First-principles data

[PW91] monoclinic ordered Ga0.75Al0.25P0.5Sb0.5 (Cm, no. 8) (remark: doubtful: the gap is so narrow that the bands may be crossed or inverted): theoretical bandgap = 0.1 eV
[HSE06@PBE] hafnium disulfide, two-dimensional (2D) nanosheet, 2L, θ = 180°, S atop S: theoretical bandgap = 2.0 eV
[GLLB-SC] orthorhombic lead bromochloride (Cmmm, no. 65), (1+1) SL: theoretical bandgap = 4.6 eV
[GGA-PBE] hexagonal ordered Ti2PI0.5Br0.5 (P-6m2, no. 187), (2+2) SL: theoretical bandgap = 0.0 eV
[DFT-LDA] TiSSe, two-dimensional (2D) nanosheet, parallel-stacked bilayer, Se on top of Ti: theoretical bandgap = 0.0 eV
[r2SCAN meta-GGA] orthorhombic CsAuTe (Pmma, no. 51): theoretical bandgap = 1.4 eV
[AM05] rhombohedral VTiC2 (R-3m, no. 166): theoretical bandgap = 0.0 eV
[HSE03] trigonal Cd2ZnSe3 (P3m1, no. 156): theoretical bandgap = 1.5 eV; vs measured: Cd2ZnSe3 (alloy, P63mc): band gap 1.99 eV (295 K, photoluminescence)
[GGA-PBE] MoSSe, two-dimensional (2D) nanosheet: theoretical bandgap = 1.7 eV
[PBE0@PBE] orthorhombic MgZnHgTe3 (Imm2, no. 44): theoretical bandgap = 2.1 eV
[PBE+D3(BJ)] trigonal HfSSe (P3m1, no. 156): theoretical bandgap = 0.5 eV
[r2SCAN meta-GGA] trigonal ordered Cd0.25Hg0.25Zn0.5S0.5Se0.5 (P3m1, no. 156), (3+3) SL: theoretical bandgap = 0.9 eV